DFT results

According to HSE06, Ag2MoO4 (silver orthomolybdate) (Fd-3m) has a theoretical band gap of 3.60 eV. Experimentally, it has an optical gap of 3.38 eV (the highest of five samples, the lowest being 3.30 eV, at an unstated temperature, by diffuse reflectance, on a powder).
According to HSEsol, CaNbO4 (P21/c) has a theoretical band gap of 3.83 eV.
At the G0W0 with spin-orbit coupling level, Pb9TiO11 (lead titanium oxide) (P4) shows a theoretical band gap of 2.67 eV.
According to HSE06, Rb2Se2 (rubidium selenide) (P-62m) has a theoretical band gap of 1.90 eV.
According to r2SCAN+rVV10, rock-salt stannous telluride has a theoretical band gap of 0.07 eV. When it is measured, the band gap is 0.18 eV.
According to HSE06, NaAsTe2 (C2/c) has a theoretical band gap of 1.06 eV.
At the HSE06 level, LaNiIO6 (P312) shows a theoretical band gap of 3.94 eV.
At the HSE06 level, Mg2GaSbO6 (R3) shows a theoretical band gap of 4.46 eV.
At the HSE06 level, YO(OH) (P21/m) shows a theoretical band gap of 5.81 eV.
At the HSE06 level, RbMgI3 (rubidium magnesium triiodide) (P63/mmc) shows a theoretical band gap of 3.81 eV.
According to r2SCAN, CaLaC (calcium lanthanum carbide) (R3m) has a theoretical band gap of 0.00 eV.
According to r2SCAN, Cu3TiSe4 (copper titanium selenide) (P-43m) has a theoretical band gap of 0.00 eV.
At the HSE06 level, ordered CdSe0.75S0.25 (Pmn21) shows a theoretical band gap of 1.68 eV.
According to HSE06, perovskite sodium magnesium trifluoride (Pnma) has a theoretical band gap of 9.41 eV.
According to r2SCAN, intermetallic MgTiNi (P4/nmm) has a theoretical band gap of 0.00 eV.
According to r2SCANh, beta-antimony dioxide (C2/c) has a theoretical band gap of 3.59 eV. Experiment gives SbO2 (Pna21) a band gap of 3.26 eV (powder, UV-vis absorption at room temperature).
According to GW (G₀W₀@HSE06), Cd5OS4 (P21) (start: HSE06) has a theoretical band gap of 2.41 eV.
According to HSE06, BaLu2S4 (barium lutetium sulfide) (Pnma) has a theoretical band gap of 2.59 eV.
According to r2SCAN, Ti10Al3Sb3 (titanium aluminum antimonide) (P-62m) has a theoretical band gap of 0.00 eV.
At the G0W0 with spin-orbit coupling level, GaAl2N3 (Cm) shows a theoretical band gap of 5.23 eV. In the lab, GaAl2N3 (alloy, P63mc) shows a band gap of 4.87 eV (film, optical transmittance and reflectance).
At the HSE06 level, Sr2Fe(CN)2 (Ibam) shows a theoretical band gap of 1.46 eV.
At the HSE06 level, RbTmW2O8 (rubidium thulium double tungstate) (C2/c) (remark: 4f levels left out) shows a theoretical band gap of 5.11 eV.
At the r2SCAN0 level, Sc2TiO5 (scandium titanium oxide) (Cmc21) shows a theoretical band gap of 6.17 eV.
At the HSE06 level, Mg(NH3)2Cl2 (Imma) shows a theoretical band gap of 6.41 eV.